{"formula": "Fe₅Ir₄", "sg": "I4/mmm, no. 139", "case": "+2.4% shear deformation between [110] and [001]", "xc": "PET-OMat-S (machine-learned potential)", "remark": "not the ground state", "strain-induced change in total energy [meV atom⁻¹]": 3.048, "shear stress τ [GPa]": 3.119}
{"formula": "BaTiO₃", "sg": "P6₃/mmc, no. 194", "xc": "HSE06", "V/N [Å³ per atom]": 14.7, "measured": "BaTiO3 (R3m): volume 12.84 Å³/atom (diffraction)"}
{"formula": "Sc₂TiN₃", "sg": "I4/mmm, no. 139", "xc": "PBEsol", "average DOS within approximately ±0.4 eV of the Fermi level [states/eV per atom]": 0.227}
{"formula": "SrSnO₃", "sg": "Imma, no. 74", "case": "+1.2% strain applied along the [010] axis", "xc": "PBEsol", "remark": "doubtful", "hole effective mass (harmonic mean over directions) [m_e]": 1.651}
{"formula": "TiNb5C3", "sg": "R3", "xc": "r2SCAN", "cell parameter a [angstrom]": 5.398, "unit-cell edge length c [angstrom]": 14.90, "ρ [g/cc]": 7.269, "average distance from each atom to its closest neighbor [angstrom]": 2.176}
{"formula": "NbTi₂Te₆", "sg": "C2/m, no. 12", "xc": "HSE06", "average DOS within approximately ±0.2 eV of the Fermi level [states/eV per atom]": 0.447}
{"formula": "Cd2Zn2Se3Te", "sg": "C2", "case": "+1% biaxial strain in the (001) plane, other dimensions held", "xc": "mBEEF", "theoretical direct band gap [eV]": 1.321}
{"formula": "Zr₂NbVO₈F₂", "sg": "Cm, no. 8", "xc": "r2SCAN", "remark": "doubtful", "me* [m_e]": 1.92}
{"formula": "Rb₃SbSeTe₃", "sg": "R3m, no. 160", "xc": "PBEsol", "elastic constant C44 [GPa]": 5.27}
{"formula": "ScSCl", "sg": "Pmmn", "xc": "r2SCAN+D3(BJ)", "V/N [Å³ per atom]": 22.9}
{"formula": "Hf₃TiSe₅Te₃", "sg": "P3m1, no. 156", "case": "+1.6% strain applied along the [11̄00] axis", "xc": "rev-vdW-DF2", "V/N [Å³ per atom]": 26.1}
{"formula": "WNi₅Al₄", "sg": "P4/mmm, no. 123", "xc": "HSEsol", "theoretical band gap [eV]": 0.00}
{"formula": "GaB₃NP₃", "sg": "Pm, no. 6", "xc": "r2SCAN", "theoretical band gap [eV]": 0.00}
{"formula": "Sr4Zr3O10", "sg": "I4/mmm", "xc": "MACE-MPA-0 (machine-learned potential)", "V/N [Å³ per atom]": 15.3}
{"formula": "NbW₃Se₅Te₃", "sg": "P3m1, no. 156", "case": "-1.5% strain applied along the [0001] axis", "xc": "LDA", "average DOS within approximately ±0.4 eV of the Fermi level [states/eV per atom]": 0.263}
{"formula": "ordered In₀.₂₅Al₀.₇₅Se", "sg": "P6₃mc, no. 186", "xc": "PBEsol+D3", "remark": "doubtful: it includes the strain energy of another functional's geometry", "E_f [eV per atom]": -0.63}